Calculated properties

the BaGd₁₂Cu₃O₂₃F (101̄) surface in #1 was studied in r2SCAN, where its surface energy equals 0.96 J/m².

scheelite-type SrMoO4 in I41/a was studied in r²SCAN+rVV10, where its bulk modulus equals 78 GPa. As measured, it has a bulk modulus of 73 GPa (from elastic constants compiled in Landolt-Börnstein).

The (10-10) surface of PtPb in P63/mmc was studied in r2SCAN, where its adsorption energy of H by r2SCAN equals -0.38 eV, its adsorption energy of CO by r2SCAN equals -1.17 eV and its adsorption energy of H less that of CO by r2SCAN equals 0.79 eV.

the cubic Sc₂O₃ (111) surface in #206 was studied in band alignment in G0W0 (on r²SCAN's bands), where its ionisation energy by G0W0 equals 7.92 eV and its electron affinity by G0W0 at the most stable face equals 1.44 eV.

Within r2SCAN, the (0001) surface of Fe2Ga3 in P-3m1 is found to have a work function of 4.48 eV.

Within r2SCAN, Hf₃Ni₇ in #2 is found to have a calculated band gap of 0.00 eV.

Within optB86b-vdW, NaLi₅MgTe₄ in #11 is found to have an energy of formation of -1.02 eV per atom.

Within r²SCAN+D4, Hf₂TiVTe₂ in #99 (remark: the magnetic order is undecided) is found to have a largest atomic moment of 1.97 μB, a magnetisation of 0.13 T, a size of the spin polarisation at Fermi level of 27 % and a lead of parallel spins over the best other order of 3 meV per magnetic atom.

Tl₂BiO(BO₃) in #2 was studied in r2SCAN, where its energy of formation equals -1.50 eV per atom.

BaMn₄FeGe₂Sb in #99 was studied in r2SCAN, where its net moment equals 0.00 μB per atom.

ErNi₄B in #191 was studied in r2SCAN (remark: 4f moments left out), where its net moment equals 0.00 μB per atom. As measured, it has a saturation moment per atom of 1.283 μB (polycrystal, magnetization).

The (141) surface of Cu3SeBr2 in Imm2 was studied in r2SCAN, where its surface energy equals 0.20 J/m².

Li₂MgF₄ in #91 was studied in r2SCAN, where its volume equals 10.0 Å³ per atom.

TiNbRu₂ in #225 was studied in r2SCAN, where its volume equals 15.1 Å³ per atom.

Within r2SCAN, BeZnGe₂As₄ in #7 is found to have a volume of 21.2 Å³ per atom.

Within r²SCAN+rVV10, the Na₃Li₃Sb₂ (101) surface in #115 (remark: may be polar) is found to have a surface energy of 0.51 J/m².

Within r2SCAN, ReTeS in #216 is found to have an energy of formation of -0.44 eV per atom.

Within HSE06, CsCeZnS3 in Cmcm is found to have a calculated band gap of 3.38 eV.

Within r²SCAN+rVV10, Rb₂Sr₃Si₄Te₄O₂₄ in #148 is found to have a volume of 13.2 Å³ per atom.

the full-Heusler MnCo₂As (100) surface was studied in r2SCAN, where its surface energy equals 1.25 J/m².

The (121) surface of RbReO4 in Pbcn was studied in r²SCAN+rVV10, where its surface energy equals 0.26 J/m².

Within HSE06, Ca₂BiBr in #141 (carriers: holes) is found to have a hole mass in HSE06, in the lightest direction of 0.28 mₑ, a hole mass in HSE06, in the heaviest direction of 1.42 mₑ, an assured density-of-states mass of the holes in HSE06 of 0.68 mₑ, a complexity factor of the holes in HSE06 of 1.3, an assured complexity factor of the holes in HSE06 of 1.2 and a least vertical distance from the holes' band to the next, near its edge, in HSE06 of 0.09 eV.

Within r2SCAN, Ag₄Au₄As in #139 is found to have a bulk modulus of 120 GPa.

LiGdMg₂(BF₄)₈ in #12 was studied in r²SCAN+rVV10, where its energy of formation equals -3.31 eV per atom.

Sr₃(BO₃)₂ in #167 was studied in r²SCAN+U ΔSCF, where its Stokes shift of Ce³⁺ equals 0.36 eV.

Within r2SCAN, the NiIr (104) surface in #62 is found to have a surface energy of 2.34 J/m².

Ta₈Ni₃₃Te₈ in #99 was studied in r2SCAN, where its net moment equals 0.00 μB per atom.

SiC in #26 was studied in r2SCAN, where its energy of formation equals -0.27 eV per atom. When SiC (cubic, beta, F-43m) is measured, the formation enthalpy is -65.3 kJ/mol (298.15 K).

The (20-21) surface of Ni6RuZn in P-6m2 was studied in r2SCAN, where its surface energy equals 2.17 J/m².

Within r2SCAN, Y₇InN₇ in #129 is found to have a net moment of 0.00 μB per atom.

Within r²SCAN, of the electrons alone, at long wavelengths, YPaO4 in I41/amd is found to have a birefringence of 0.049 and a refractive index of 2.238.

NiCuSi in #194 was studied in r2SCAN, where its shear modulus equals 60 GPa and its Young's modulus equals 163 GPa.